Simulation summary

Compound & Symmetry & System & experiment & Theory & Remark & Result \\
\hline
Zn2HfGeO6 & R3 & - & - & SevenNet-l3i5+D3(BJ) (machine-learned potential) & - & mean atomic volume 10.7 Å3/atom \\
PbSnSeTe & R3m & biaxially strained by -1.2% in the (0001) plane & - & hybrid DFT (HSE06) & - & calculated E$_g$^dir 0.357 eV \\
hafnium titanium nitride HfTiN$_2$ & P4/mmm & biaxially strained by -0.5% in the (100) plane & - & revPBE & - & density of states N(E) averaged over approximately E$_F$ ± 0.2 eV 0.391 states/eV per atom; mean carrier speed at the Fermi energy 7.694 10⁵ m/s \\
wurtzite ZnS & P6$_3$mc & under uniaxial strain of -1.5% in the [1$\bar{1}$00] direction & unstrained ZnS (P63mc): electron mass = 0.28 m_e (experimental value quoted from Madelung's 1992 compilation) & DFT-PBE & - & m$_e$* 0.17 mₑ \\
hafnium niobium oxide Hf$_3$NbO$_8$ & Pmm2 & - & - & DFT-PBE & - & density ρ 9.405 g cm⁻³; nearest-neighbor distance averaged over all atoms 2.050 Å; a 3.586 Å; lattice parameter b 7.163 Å; cell length c 5.199 Å; ⟨d$_{NN}$⟩ (Nb site, 4-fold coordination) 2.033 Å \\
ZrSi$_3$C$_4$ & P3m1 & - & - & DFT (r2SCAN) & - & formation enthalpy -0.22 eV atom⁻¹ \\
Mo$_3$SiC$_4$ & P$\bar{4}$3m & - & - & optB86b-vdW & - & density of states N(E) averaged over approximately E$_F$ ± 0.2 eV 0.692 states/eV per atom \\
PbSi$_3$Ge$_4$ & P3m1 & - & - & r2SCAN+rVV10 & doubtful: it includes the strain energy of another functional's geometry & formation enthalpy 0.17 eV atom⁻¹ \\
Ca$_2$GeCrO$_5$ & Cm & - & - & DFT (r2SCAN) & - & largest local magnetic moment (spin contribution) 3.720 Bohr magnetons \\
tungsten phosphide WP & I4$_1$md & - & - & DFT-PBEsol & - & minimum optical phonon frequency ω$_{min}$ at the Γ point (imaginary modes negative) 116.2 1/cm \\
manganese cobalt indium antimonide Mn$_3$Co$_6$In$_2$Sb & P$\bar{3}$m1 & - & - & PET-OMat-S (machine-learned potential) & - & VRH shear modulus G 75.09 GPa; Young's modulus (Voigt–Reuss–Hill average) 194.0 GPa; C11 274.8 GPa; C12 105.8 GPa; C13 85.92 GPa; C33 292.7 GPa \\
SnSi$_5$C$_3$Ge$_3$ & P3m1 & under uniaxial strain of +1% in the [0001] direction & - & PBEsol+D3(BJ) & - & density of states N(E) averaged over approximately E$_F$ ± 0.4 eV 0.144 states/eV per atom \\
Sc3BiO6 & R3 & +1.5% uniaxial strain along [0001] & - & hybrid DFT (HSE06) & - & calculated bandgap 4.26 eV \\
tantalum niobium sulfide Ta$_3$NbS$_8$ & Pmm2 & biaxially strained by -0.5% in the (010) plane & - & optB88-vdW & doubtful & density of states N(E) averaged over approximately E$_F$ ± 0.4 eV 0.626 states/eV per atom \\
Mg$_4$As$_2$Te & P$\bar{6}$m2 & - & - & revPBE+D3(BJ) & without LO-TO splitting & highest-frequency Γ mode without LO–TO splitting 424 1/cm \\
anatase TiO$_2$ & - & - & smallest direct gap = 3.98 eV (anatase, experiment quoted from earlier work) & GW (G0W0 from PBEsol) & - & calculated E$_g$^dir 4.062 eV \\
potassium gold manganese sulfide KAuMnS$_2$ & I$\bar{4}$m2 & - & - & DFT-PBEsol & not the ground state & calculated bandgap 0.15 eV \\
MnCoPd & P3m1 & - & - & DFT-PBE & - & formation enthalpy 0.12 eV atom⁻¹ \\
niobium chromium molybdenum carbide NbCr$_4$MoC$_6$ & P$\bar{6}$m2 & - & - & DFT-PBE & - & mean atomic volume 9.2 Å3/atom \\
Co3Zn2 & R-3m & spins ferromagnetic & - & DFT-PBEsol & - & magnetization M 0.88 μB per atom \\
KNaFeF4 & I4mm & +2% uniaxial strain along [001] & - & DFT (r2SCAN) & - & largest local magnetic moment (spin contribution) 3.361 Bohr magnetons \\
HgTe & P3221 & - & HgTe (zincblende, F-43m): density = 8.12 g/cm³ (300 K) & PBE+D3(BJ) & - & density ρ 9.035 g cm⁻³; nearest-neighbor distance averaged over all atoms 2.756 Å; a 4.511 Å; cell length c 10.27 Å; ⟨d$_{NN}$⟩ (Te site, 2-fold coordination) 2.756 Å \\
cobalt ruthenium oxide Co$_2$RuO$_4$ & Imma & - & - & CHGNet 0.3.0 (machine-learned potential) & - & mean atomic volume 10.5 Å3/atom \\
ThCr2Si2-type LaCo$_2$P$_2$ & - & non-spin-polarized & LaCo2P2 (tetragonal layered ThCr2Si2-type, I4/mmm): a = 3.814, c = 11.041 Å (powder, diffraction) & DFT-PBEsol & doubtful & a 3.683 Å; cell length c 11.40 Å \\
zinc-blende InP & - & under uniaxial strain of -1.5% in the [110] direction & unstrained InP (F-43m): band gap = 1.35 eV (300 K) & HSE06@PBE & - & calculated E$_g$^dir 1.287 eV \\
BaSnTi2O6 & Pmm2 & - & - & DFT-PBE & doubtful & m$_e$* 0.83 mₑ \\
LaScTa2O8 & P2 & on the lattice of LaYTa2O8 & - & DFT-PBE & doubtful & m$_e$* 2.42 mₑ \\
Bi2CoAlO6 & P4/mmm & - & - & DFT-PBE & - & density ρ 9.087 g cm⁻³; nearest-neighbor distance averaged over all atoms 2.050 Å; a 3.799 Å; cell length c 7.594 Å; ⟨d$_{NN}$⟩ (Co site, 6-fold coordination) 1.895 Å \\
MgZn3S2Se2 & P3m1 & -2.25% uniaxial strain along [0001] & - & PBE+D3 & - & mean atomic volume 21.6 Å3/atom \\
CdI2-type NiTe$_2$ & - & biaxially strained by +0.75% in the (10$\bar{1}$0) plane & - & PBE+D3(BJ) & without LO-TO splitting & highest-frequency Γ mode without LO–TO splitting 221 1/cm \\
ordered NaAgSe$_{0.25}$S$_{0.25}$Te$_{0.5}$ & I4mm, No. 107 & +2.4% biaxial strain in the (001) plane & - & DFT (r2SCAN) & - & mean atomic volume 23.7 Å3/atom \\
hafnium tungsten titanium oxide HfW$_2$TiO$_8$ & P2/m & biaxially strained by +1.2% in the (001) plane & - & PET-OMat-S (machine-learned potential) & doubtful: it relaxed to a cell whose proportions differ from the given one's by over 8% & total energy per atom referenced to zero strain 2.761 meV atom⁻¹; direction-averaged in-plane stress σ$_{ip}$ (positive for tension) 3.078 GPa \\